First-principles data

Formula	Symmetry	System	Functional	Volume [Å³ per atom]	measured
rhombohedral Cd2Be2S3Se	No. 160	-1.5% [1-100] uniaxial strain	DFT-r2SCAN	20.2	-
InN	F-43m	-	AM05	15.5	InN (P63mc): volume 15.39 Å³/atom (diffraction)
vulcanite CuTe	No. 59	-	optB88-vdW	24.5	volume 22.45 Å³/atom (diffraction)
TiGe2	P6222	-	DFT-HSE06	15.6	TiGe2 (Fddd): volume 15.97 Å³/atom (diffraction)
trigonal GeSi10C	No. 156	+0.75% isotropic strain within the (11-20) plane	DFT-r2SCAN	18.9	-
orthorhombic TlIn4I2Br3	No. 44	-	DFT-r2SCAN	39.0	-
tetragonal Mg5Y3	No. 139	-	MS2	25.8	-
Au2AgSn	P4/mmm	-	DFT-PBEsol	18.7	-
AgGaCl3Br	P1	+2% uniaxial strain along [100]	DFT-HSE06	34.0	-
orthorhombic YCo2Ge2	No. 69	-	HISS	15.2	-
Mg6Ir2Au	P-3m1	-	SCAN+rVV10	16.4	-
hexagonal NaCuSe	No. 187	-	DFT-HSE06	20.8	NaCuSe (P4/nmm): volume 19.11 Å³/atom (diffraction)